GW (G0W0 from PBE) predicts that L12 TiAl3 (Pm-3m) has a D(E) averaged from about 0.2 eV below to about 0.2 eV above EF of 0.621 states/eV per atom and an average Fermi velocity of 5.250 10⁵ m/s.
vdW-DF-cx gives Ag5Sn (P-62m) (-2% biaxial strain in the (0001) plane) a D(E) averaged from about 0.2 eV below to about 0.2 eV above EF of 0.304 states/eV per atom.
r2SCAN+D3(BJ) gives trigonal MoVS3Se (P3m1) a D(E) averaged from about 0.2 eV below to about 0.2 eV above EF of 0.207 states/eV per atom, a spin polarization ratio near the Fermi energy of -66.88 % and a maximum local spin moment of 0.947 μ_B.
rev-vdW-DF2 predicts that HfMoSn (I4/mmm) (on the lattice of HfNbSn) has a D(E) averaged from about 0.2 eV below to about 0.2 eV above EF of 0.775 states/eV per atom.
vdW-DF3-opt1 predicts that Nb2WMo3 (Cmm2) has a D(E) averaged from about 0.2 eV below to about 0.2 eV above EF of 0.579 states/eV per atom.
PBEsol+SOC predicts that cubic RuPdZnGa (F-43m) has a D(E) averaged from about 0.2 eV below to about 0.2 eV above EF of 0.350 states/eV per atom and an average Fermi velocity of 6.100 10⁵ m/s.
rev-vdW-DF2 predicts that tetragonal BaAuIn2Ge (I4mm) (on the lattice of BaAuAl2Ge) has a D(E) averaged from about 0.2 eV below to about 0.2 eV above EF of 0.265 states/eV per atom.
LDA predicts that MgMnNi4Au2N2 (I4/mmm) (-3% biaxial strain in the (100) plane) (remark: not the ground state) has a D(E) averaged from about 0.2 eV below to about 0.2 eV above EF of 0.505 states/eV per atom, a spin polarization ratio near the Fermi energy of 2.20 % and a maximum local spin moment of 2.897 μ_B.
r²SCAN predicts that HfTaGaC (P-3m1) has a D(E) averaged from about 0.2 eV below to about 0.2 eV above EF of 0.279 states/eV per atom.
OFR2 gives YScAu (I4mm) a D(E) averaged from about 0.2 eV below to about 0.2 eV above EF of 1.545 states/eV per atom and an average Fermi velocity of 2.220 10⁵ m/s.
PBEsol predicts that cubic Nb3Ru (Fm-3m) has a D(E) averaged from about 0.2 eV below to about 0.2 eV above EF of 0.567 states/eV per atom, an average Fermi velocity of 5.317 10⁵ m/s, a direction-averaged Drude plasma frequency of 5.937 eV and a ⟨ρλ⟩ (orientational average) of 9.543 10⁻¹⁶ Ω m².
PBEsol gives hexagonal Zr2N2Te (P6_3/mmc) (-1% biaxial strain in the (0001) plane) a D(E) averaged from about 0.2 eV below to about 0.2 eV above EF of 0.123 states/eV per atom, an energy difference ΔE with respect to the unstrained lattice of 3.157 meV atom⁻¹ and an average in-plane stress (tensile positive) of -3.214 GPa.
PBEsol predicts that tetragonal BaZnSi3 (I4mm) has a D(E) averaged from about 0.2 eV below to about 0.2 eV above EF of 0.316 states/eV per atom, a direction-averaged Drude plasma frequency of 5.877 eV, a ħω_p,ab of 6.988 eV, a ⟨ρλ⟩ (orientational average) of 13.99 10⁻¹⁶ Ω m² and an in-plane ρλ product of 10.24 10⁻¹⁶ Ω m².
HSE06 gives rhombohedral YTiN2 (R-3m) a D(E) averaged from about 0.2 eV below to about 0.2 eV above EF of 0.249 states/eV per atom and an average Fermi velocity of 7.331 10⁵ m/s.
r2SCAN+D3(BJ)+SOC gives monoclinic BiIn2SbTe6 (Cm) (+6.75% shear strain between [100] and [010]) (remark: doubtful: the k-mesh, or the interpolation on it, may be too coarse) a D(E) averaged from about 0.2 eV below to about 0.2 eV above EF of 0.084 states/eV per atom.
r2SCAN+D3(BJ) gives 9R Cu a D(E) averaged from about 0.2 eV below to about 0.2 eV above EF of 0.284 states/eV per atom, an average Fermi velocity of 10.72 10⁵ m/s, a direction-averaged Drude plasma frequency of 8.959 eV, a ħω_p,ab of 8.916 eV, an intraband plasma energy for polarisation parallel to the c axis of 9.044 eV and a ⟨ρλ⟩ (orientational average) of 6.773 10⁻¹⁶ Ω m². When Cu (Fm-3m) is measured, the plasma energy is 8.7 eV (Drude fit with constant interband permittivity). When Cu (phase not stated) is measured, the plasma energy is 8.8 eV (Drude, interband term separate).
r2SCAN+SOC predicts that rhombohedral InGa2 (R-3m) has a D(E) averaged from about 0.2 eV below to about 0.2 eV above EF of 0.347 states/eV per atom and an average Fermi velocity of 11.39 10⁵ m/s.
r²SCAN predicts that hexagonal BaCuSn (P-6m2) (on the lattice of BaAuSn) (remark: doubtful: it relaxed to a cell whose proportions differ from the given one's by over 8%) has a D(E) averaged from about 0.2 eV below to about 0.2 eV above EF of 0.717 states/eV per atom and an average Fermi velocity of 4.052 10⁵ m/s.
r2SCAN+D3(BJ)+SOC gives hexagonal Zr3Ti3Ge2Si (P-62m) a D(E) averaged from about 0.2 eV below to about 0.2 eV above EF of 0.553 states/eV per atom.
r2SCAN+D3(BJ)-ATM+SOC predicts that monoclinic TaTiMo2 (C2/m) (on the lattice of TaWMo2) has a D(E) averaged from about 0.2 eV below to about 0.2 eV above EF of 1.112 states/eV per atom and an average Fermi velocity of 4.467 10⁵ m/s.
LDA gives tetragonal SrAuSn (P4/nmm) a D(E) averaged from about 0.2 eV below to about 0.2 eV above EF of 0.590 states/eV per atom.
r²SCAN gives tetragonal ScPt2Sn (P4/mmm) a D(E) averaged from about 0.2 eV below to about 0.2 eV above EF of 0.472 states/eV per atom, an average Fermi velocity of 5.931 10⁵ m/s, a direction-averaged Drude plasma frequency of 5.895 eV, a ħω_p,ab of 4.917 eV, an intraband plasma energy for polarisation parallel to the c axis of 7.477 eV and a ⟨ρλ⟩ (orientational average) of 10.56 10⁻¹⁶ Ω m².
optB86b-vdW gives monoclinic BaAu2Bi2 (P2_1/m) a D(E) averaged from about 0.2 eV below to about 0.2 eV above EF of 0.329 states/eV per atom.
LDA predicts that tetragonal ScRhAu2 (P4/mmm) has a D(E) averaged from about 0.2 eV below to about 0.2 eV above EF of 0.164 states/eV per atom, a Hill shear modulus of 76.11 GPa, an aggregate Young's modulus Y (VRH) of 201.9 GPa, a second-order elastic constant C11 of 284.7 GPa, a second-order elastic constant C12 of 147.9 GPa and a second-order elastic constant C13 of 151.8 GPa.
HSE06 gives tetragonal NbAs (P4/nmm) a D(E) averaged from about 0.2 eV below to about 0.2 eV above EF of 0.331 states/eV per atom and an average Fermi velocity of 4.137 10⁵ m/s.
vdW-DF-C09 predicts that tetragonal BaMn2Sb2 (I4/mmm) (+3% uniaxial strain along [100]) (remark: not the ground state) has a D(E) averaged from about 0.2 eV below to about 0.2 eV above EF of 0.854 states/eV per atom, a spin polarization ratio near the Fermi energy of -43.98 % and a maximum local spin moment of 3.457 μ_B. Experimentally, unstrained BaMn2Sb2 (tetragonal ThCr2Si2-type, I4/mmm) has an ordered moment of 3.83 μB (single crystal, for Mn, 6 K, single-crystal neutron diffraction).
LDA predicts that bcc Au has a D(E) averaged from about 0.2 eV below to about 0.2 eV above EF of 0.272 states/eV per atom, an average Fermi velocity of 14.26 10⁵ m/s, a direction-averaged Drude plasma frequency of 9.361 eV and a ⟨ρλ⟩ (orientational average) of 8.027 10⁻¹⁶ Ω m². Measurements on Au (Fm-3m) find a plasma energy of 9.02 eV (Drude fit to measurements, epsilon infinity taken as 1).
optB88-vdW predicts that tetragonal HfTiSi (I4/mmm) has a D(E) averaged from about 0.2 eV below to about 0.2 eV above EF of 0.903 states/eV per atom.
TM gives rhombohedral Sc2InO (R-3m) a D(E) averaged from about 0.2 eV below to about 0.2 eV above EF of 0.319 states/eV per atom and an average Fermi velocity of 5.047 10⁵ m/s.
PBEsol gives rhombohedral V3W2 (R-3m) a D(E) averaged from about 0.2 eV below to about 0.2 eV above EF of 1.024 states/eV per atom, a Hill shear modulus of 68.10 GPa, an aggregate Young's modulus Y (VRH) of 187.0 GPa, a second-order elastic constant C11 of 329.1 GPa, a second-order elastic constant C12 of 201.2 GPa and a second-order elastic constant C13 of 207.5 GPa.
PBEsol predicts that AuCoSe2 (P63/mmc) (on the lattice of AuCoS2) has a D(E) averaged from about 0.2 eV below to about 0.2 eV above EF of 0.329 states/eV per atom.
HSE06 gives Ti2ZnN (P63/mmc) (+2.4% uniaxial strain along [1-100]) a D(E) averaged from about 0.2 eV below to about 0.2 eV above EF of 0.328 states/eV per atom, an energy difference ΔE with respect to the unstrained lattice of 7.065 meV atom⁻¹ and a uniaxial stress σ (positive in tension) of 7.088 GPa.